In the lab, LaAl2Ge2 (P-3m1) shows a = 4.297, c = 7.013 Å (diffraction). LaAl$_2$Ge$_2$ (P$\bar{3}$m1, no. 164) was studied in r2SCAN meta-GGA, where its cell length a equals 4.289 angstrom and its unit-cell edge length c equals 7.066 angstrom. Within DFT (PBEsol), cubic (B1) Al$_{0.75}$Sc$_{0.25}$N with 6.25% Mg on the cation sublattice and 2.08% compensating vacancies on the N sublattice (fully relaxed, single Al$_{33}$Sc$_{12}$Mg$_3$N$_{47}$ SQS) (remark: not checked against measurements) is found to have a cell length a of 4.193 angstrom. Within DFT (PBEsol), wurtzite AlN alloyed with Zn and Si at 16.7% and 16.7% of the cation sites, respectively ((0001) film, biaxial strain ε = -1%, one quasi-random cation arrangement in an Al$_{32}$Zn$_8$Si$_8$N$_{48}$ cell) (remark: not checked against measurements) is found to have a cell length a of 3.074 angstrom and a unit-cell edge c of 5.036 angstrom. Within r2SCAN+rVV10, Be-doped polar orthorhombic HfO$_2$ (Pca2₁) with Be on 3.12% of cation sites and charge-compensating vacancies on 1.56% of O sites ((111) film, biaxial strain ε = +2%, one quasi-random cation arrangement in a Hf$_{31}$BeO$_{63}$ cell) (remark: not checked against measurements) is found to have a cell length a of 5.280 angstrom, a unit-cell dimension along the b axis of 5.077 angstrom and a unit-cell edge c of 5.060 angstrom. GaN:La (16.7 cat%), layered hexagonal structure with the layers fixed flat (epitaxially strained to the (0001) plane of the wurtzite phase at -1% biaxial strain, single Ga$_{40}$La$_8$N$_{48}$ SQS) was studied in r2SCAN meta-GGA (remark: not checked against measurements), where its cell length a equals 3.289 angstrom and its unit-cell edge c equals 5.793 angstrom. Within r2SCAN meta-GGA, Al$_{0.67}$Sc$_{0.33}$N:Ga (16.7 cat%), layered hexagonal structure with the layers fixed flat (epitaxially strained to the (0001) plane of the wurtzite phase at +3% biaxial strain, single Al$_{24}$Sc$_{16}$Ga$_8$N$_{48}$ SQS) (remark: not checked against measurements) is found to have a cell length a of 3.371 angstrom and a unit-cell edge c of 4.442 angstrom. Within r2SCAN+rVV10, hexagonal wurtzite AlN ((0001) epitaxial film, in-plane biaxial strain -3%) (remark: not checked against measurements) is found to have a cell length a of 3.011 angstrom and a unit-cell edge c of 5.050 angstrom. the perovskite compound CaTiO$_3$ ((001) film clamped to the lattice of SrRuO3, space group Pmn21, pseudocubic axes a ≤ b) was studied in DFT (PBEsol) (remark: not checked against measurements), where its a-axis length equals 3.900 angstrom, its length of lattice vector b equals 3.900 angstrom, its cell parameter along the c axis equals 3.743 angstrom, its formula unit volume V$_{fu}$ equals 56.94 Å³ and its average cation–anion–cation bond angle between linked octahedra equals 153.5 deg. layered hexagonal (held flat) Al0.75Sc0.25N with La on 8.33% of the cation sites (stress-free, one quasi-random Al32Sc12La4N48 cell) was studied in r2SCAN+rVV10 (remark: not checked against measurements), where its cell length a equals 3.490 angstrom and its unit-cell edge c equals 4.371 angstrom. Pca2₁ HfO$_2$ with 3.12% Te on the cation sites (fully relaxed, single Hf$_{31}$TeO$_{64}$ SQS) was studied in DFT-LDA (remark: not checked against measurements), where its cell length a equals 5.193 angstrom, its unit-cell dimension along the b axis equals 4.986 angstrom and its unit-cell edge c equals 5.003 angstrom. Within r2SCAN+rVV10, rock salt GaN with Mg on 25% of the cation sites and Nb on 12.5% of the cation sites (stress-free, one quasi-random Ga30Mg12Nb6N48 cell) (remark: not checked against measurements) is found to have a cell length a of 4.280 angstrom. Within DFT (PBEsol), perovskite SrTiO3 with 5 Ba for Sr in 8 formula units (one quasi-random cell, stress-free, space group Cm, pseudocubic axes a ≤ b ≤ c) (remark: not checked against measurements) is found to have an a-axis length of 3.951 angstrom, a length of lattice vector b of 3.954 angstrom, a cell parameter along the c axis of 3.954 angstrom, a formula unit volume V$_{fu}$ of 61.78 Å³, an average cation–anion–cation bond angle between linked octahedra of 173.4 deg and a maximum absolute deviation of the lattice angles α, β, γ from 90° of 0.1 deg. Within DFT (PBEsol), a superlattice of alternating rutile TiO$_2$ and SnO$_2$ layers in the (110) orientation (sublayers of 2 and 2 cation planes, stress-free P$\bar{1}$ structure, axes as in undistorted rutile, ordered a ≤ b) (remark: not checked against measurements) is found to have an a-axis length of 4.706 angstrom, a length of lattice vector b of 4.713 angstrom, a cell parameter along the c axis of 3.085 angstrom, a formula unit volume V$_{fu}$ of 34.20 Å³ and a maximum absolute deviation of the lattice angles α, β, γ from 90° of 1.1 deg. perovskite-phase SrTiO$_3$ with La occupying 6 of the Sr sites and Al occupying 6 of the Ti sites in 8 formula units (one quasi-random cell, stress-free, space group Ama2, pseudocubic axes a ≤ b ≤ c) was studied in r2SCAN+rVV10 (remark: not checked against measurements), where its a-axis length equals 3.808 angstrom, its length of lattice vector b equals 3.814 angstrom, its cell parameter along the c axis equals 3.814 angstrom, its formula unit volume V$_{fu}$ equals 55.38 Å³, its average cation–anion–cation bond angle between linked octahedra equals 170.1 deg and its maximum absolute deviation of the lattice angles α, β, γ from 90° equals 0.3 deg. Within r2SCAN meta-GGA, polar orthorhombic (Pca21) ZrO2 with Mg on 6.25% of the cation sites and compensating vacancies on 3.12% of the O sites ((001) film at +2% biaxial strain, one quasi-random Zr30Mg2O62 cell) (remark: not checked against measurements; the polar phase is strongly distorted) is found to have a cell length a of 5.362 angstrom, a unit-cell dimension along the b axis of 5.179 angstrom and a unit-cell edge c of 5.056 angstrom. sphalerite-type Zn$_{0.67}$Mg$_{0.33}$O with Ge occupying 2.08% of the cation sublattice and compensating vacancies occupying 2.08% of it (fully relaxed, single Zn$_{30}$Mg$_{16}$GeO$_{48}$ SQS) was studied in DFT (PBEsol) (remark: not checked against measurements), where its cell length a equals 4.556 angstrom.